Calculated properties

Calculations on P on a lattice site (P_C) in a sheet of carbon (C) (1 in every 32 substituted) with hybrid DFT (HSE06) yield a computed electronic gap between occupied and empty levels of 1.079 eV and a total spin moment per cell of 1 μ_B.
Calculations on In2GaAl3P3As3 (space group Cm) with DFT-PBEsol (remark: doubtful) yield an ε∞ (isotropic average) of 10.46 and a zero-frequency electronic refractive index (directional average) of 3.235.
Calculations on the (100) surface of ditantalum pentoxide (Ta2O5) (space group #59) (t_film = 9.7 Å) with HSE06@PBE yield a computed electronic band gap of 4.17 eV. As measured, Ta2O5 (phase not stated) has a band gap of 4.0 eV (n-type).
With hybrid DFT (HSE06), we obtain for the (110) surface of Pb2SSe (space group #99) (t_film = 12.3 Å) an electron affinity (EA) of 3.07 eV.
With HSE06@PBE, we obtain for the (010) surface of SiGeO4 (space group #65) (t_film = 15.5 Å) an electron affinity (EA) of 5.21 eV.
With hybrid DFT (HSE06), we obtain for the (11-20) surface of Al3P2As (space group #156) (t_film = 7.8 Å) an IP of 6.09 eV.
With DFT (r2SCAN), we obtain for Fe incorporated on the Cu sublattice (Fe_Cu) in Al4Cu2CoIr (space group #35) (1 in every 8 substituted) a density of states within about 0.4 eV of the Fermi energy of 0.145 states/eV per atom, a spin polarization near the Fermi level of -45.39 %, a total spin moment per cell of 2.463 μ_B and a maximum atom-resolved spin moment of 2.176 μ_B.
Calculations on a neutral Fe monovacancy (V_Fe) in iron diiodide (FeI2) (space group #164) (calculated in a cell of 24 atoms) with rev-vdW-DF2 yield an average nearest-neighbor outward relaxation at the defect site of 0.007 Å and a maximum host-atom displacement of 0.058 Å.
With PBE0@PBE, we obtain for S incorporated on the Se sublattice (S_Se) (site 1 of 4) in BiSbSe2Te (space group #8) (1 in every 12 substituted) a computed widest band gap in the vicinity of the Fermi level of 1.533 eV and a computed electronic gap between occupied and empty levels of 1.533 eV. Experiment gives undoped BiSbSe2Te (tetradymite solid solution, R-3m) a band gap of 0.3 eV (77 K, scanning tunneling spectroscopy).
Calculations on the (010) surface of MnCrAs2 (space group #26) (t_film = 18.2 Å) with DFT (LDA) yield a work function Φ of 3.34 eV.
Calculations on the (0001) surface of beta-trisilicon tetranitride (space group #176) (t_film = 4.4 Å) with HSE06@PBE yield an electron affinity (EA) of 4.08 eV. In the lab, Si3N4 (amorphous) shows an electron affinity of 2.1 eV.
With PET-OMAD-S+D3(BJ) (machine-learned potential), we obtain for Al3Ga2P2As3 (space group #44) a frequency of the lowest Γ-point optical mode (negative values denote imaginary frequencies) of 64.13 cm^-1.